Compound  Space group  Case  Functional  Remark  Result  measured
Mg2ZnSn5O8  #25  Li_Mg (site 2 of 2), 1 in 4  rVV10  -  calculated largest gap near EF 1.293 eV; calculated E_gap (HOMO-LUMO) 0.000 eV  -
GaAl6BN8  F-43m  neutral Al vacancy, 32-atom cell  PBEsol  doubtful: the moment doesn't fit the electron count, so bands are partly filled on this k-mesh  calculated largest gap near EF 2.264 eV; calculated E_gap (HOMO-LUMO) 0.000 eV  -
CsHg2InSe4  #23  Al_Hg, 1 in 8  HSE06  -  calculated largest gap near EF 1.763 eV; calculated E_gap (HOMO-LUMO) 0.000 eV  -
Ag2FeGeSe4  #6  Sb_Ge, 1 in 4  HSE12  -  calculated largest gap near EF 0.643 eV; calculated E_gap (HOMO-LUMO) 0.643 eV; total spin magnetic moment of the cell 1 Bohr magnetons; maximum spin magnetic moment on a single atom 3.647 Bohr magnetons  -
ilmenite-type ZnTiO3  -  Na_Ti, 1 in 8  optB86b-vdW  -  calculated largest gap near EF 2.484 eV; calculated E_gap (HOMO-LUMO) 0.000 eV  undoped ZnTiO3 (R-3): band gap 3.1 eV
β-BiTaO4  -  C_O (site 2 of 8), 6.25% C  LDA  doubtful  calculated largest gap near EF 1.049 eV  undoped BiTaO4 (P-1): band gap 3.06 eV (powder, UV-vis diffuse reflectance)
ordered InSe0.75S0.25  #160  -  r2SCAN+D3(BJ)  -  calculated largest gap near EF 0.908 eV; calculated E_gap (HOMO-LUMO) 0.908 eV  -
wolframite-type MgWO4  #13  Se_O (next to 1 W), 1 in 16  HISS  -  calculated largest gap near EF 3.435 eV; calculated E_gap (HOMO-LUMO) 3.435 eV  undoped MgWO4 (P2/c): band gap 4.95 eV (77 K, excitation threshold of thermally stimulated luminescence)
Be2Zn5S4Se3  #160  -  HSE06  -  calculated largest gap near EF 3.103 eV; calculated E_gap (HOMO-LUMO) 3.103 eV  -
PbGaBO4  #62  -  HSE06  -  calculated largest gap near EF 4.303 eV; calculated E_gap (HOMO-LUMO) 4.303 eV  -
Ge3SSeTe  #1  -  LC-ωPBE  -  calculated largest gap near EF 3.982 eV; calculated E_gap (HOMO-LUMO) 3.982 eV  -
CsK2YbP2O8  #164  Se_O (site 1 of 2), 1 in 16  r2SCANh  4f levels left out  calculated largest gap near EF 5.022 eV; calculated E_gap (HOMO-LUMO) 5.022 eV  -